We ran r²SCAN+U on LaCuO3 (C2/m) and found that its volume per atom is 14 Å3/atom. Experimentally, LaCuO3 (P4/mmm) has a volume of 11.59 Å³/atom (diffraction). When BaCaLa2O2F6 (P4mm) is calculated with r²SCAN, the volume per atom is 16 Å3/atom. When OsPtP4 (P21/c) is calculated with r²SCAN, the volume per atom is 16 Å3/atom. We ran vdW-DF3-opt2 on Nb4C2NCl2 (P-3m1) and found that its volume per atom is 14 Å3/atom. When α-molybdenum(IV) telluride is calculated with optB86b-vdW, the volume per atom is 25 Å3/atom. When it is measured, the volume is 24.96 Å³/atom (diffraction). We ran HSE on Ca2CdAs2 (Cmc21) and found that its volume per atom is 26 Å3/atom. In the lab, it shows a volume of 25.44 Å³/atom (296 K, diffraction). When V2P2O7 (C2/m) is calculated with r²SCAN+U, the volume per atom is 11 Å3/atom. We ran r²SCAN on La2GaSbO7 (Imma) and found that its volume per atom is 13 Å3/atom. We ran r²SCANh on BaBiSe3 (P212121) and found that its volume per atom is 31 Å3/atom. In experiments on it, the volume is 30.14 Å³/atom (diffraction). We ran r²SCAN on Tl2AgAuGe2Te6 (C2/c) and found that its volume per atom is 34 Å3/atom. When CaMgSn2Te4 (P4mm) is calculated with r²SCAN+rVV10, the volume per atom is 31 Å3/atom. We ran r²SCAN+rVV10 on delafossite copper(I) ferrite (R-3m) and found that its volume per atom is 11 Å3/atom. When it is measured, the volume is 11.41 Å³/atom (diffraction). We ran r²SCAN+rVV10 on Be2PH (Pm) and found that its volume per atom is 11 Å3/atom. When Rb3KBa2Cu2 (P-3m1) is calculated with r²SCAN, the volume per atom is 58 Å3/atom. When WRe2C (P-6m2) is calculated with r²SCAN, the volume per atom is 13 Å3/atom. We ran r²SCAN on Tb2O(SeO3)2 (P42/ncm) and found that its volume per atom is 13 Å3/atom. As measured, it has a volume of 13.43 Å³/atom (diffraction). We ran r²SCAN on CsAg2TaTe4 (Pna21) and found that its volume per atom is 37 Å3/atom. When orthorhombic germanium monotelluride is calculated with r²SCAN+rVV10, the volume per atom is 27 Å3/atom. In experiments on GeTe (Fm-3m), the volume is 27.27 Å³/atom (diffraction). We ran r²SCAN on iron mononitride (P63mc) and found that its volume per atom is 11 Å3/atom. Measurements on FeN (F-43m) find a volume of 9.99 Å³/atom (diffraction). When Tl2Si2O5 (Pbcn) is calculated with HSE, the volume per atom is 18 Å3/atom. When Zn2TiGeN4 (I-4) is calculated with HSE, the volume per atom is 12 Å3/atom. We ran r²SCAN+rVV10 on InSn4Bi4Sb3 (P3m1) and found that its volume per atom is 31 Å3/atom. We ran r²SCAN on PtGa2GeS4 (P1) and found that its volume per atom is 19 Å3/atom. We ran r²SCAN+rVV10 on SrIn2As2 (P63/mmc) and found that its volume per atom is 28 Å3/atom.